DFT results

K1 Na1 Te1 (Pnma) by HSE06+D3 -> calculated direct gap Eg^dir 3.13 eV, calculated Eg^SOC 2.91 eV, volumetric mass density 3.39 g/cc, energy relative to the most stable decomposition products -62 meV atom⁻¹
Co2 Ge1 Ti1 (Fm3̄m), (110)-oriented surface by RPBE (remark: on (110), N next to Ti, H to Co and Ti) -> activation barrier Ea for dissociating gaseous NH₃ on the surface, calculated with the RPBE functional 0.03 eV, activation barrier Ea for NH₃(ads) dissociation calculated with the RPBE functional 0.88 eV, transition-state energy ETS for dissociative adsorption of NH₃ with the RPBE functional 0.03 eV
wolframite-type manganese molybdate by r2SCAN+U+rVV10 -> volume 11.3 Å^3/atom [observed: MnMoO4 (C2/m): volume = 14.23 Å³/atom (diffraction)]
Rh2Ga5 (C2/c) by r2SCAN -> ΔHf -0.49 eV per atom
In26IrN27 (F-43m) by r2SCANh -> volume 15.4 Å^3/atom
ordered Ta₀.₅Nb₀.₅Te₂ (P1) by r2SCAN+rVV10 -> volumetric mass density 8.15 g/cc, energy relative to the most stable decomposition products 8 meV atom⁻¹, cohesive energy per atom 4.67 eV per atom, DOS at EF 0.36 per eV per atom
Be1 La3 S7 Sc1 (P6₃) by r2SCAN -> volumetric mass density 4.16 g/cc, energy relative to the most stable decomposition products 59 meV atom⁻¹, cohesive energy per atom 5.55 eV per atom
K2GeAs2 (Ibam) by r2SCAN+rVV10 -> shear modulus G 11 GPa, tensile modulus 28 GPa
alpha-europium molybdate by r2SCAN -> calculated VBM–CBM gap 0.57 eV
PdTe (P42/m) by r2SCAN -> calculated VBM–CBM gap 0.00 eV [observed: PdTe (NiAs type, P63/mmc): band gap = 0 eV (a metal, no gap)]
Ca1 La1 Ni2 (Amm2) by r2SCAN -> calculated VBM–CBM gap 0.00 eV
Dy4GeSe3 (I4/mmm) by r2SCAN -> incompressibility 82 GPa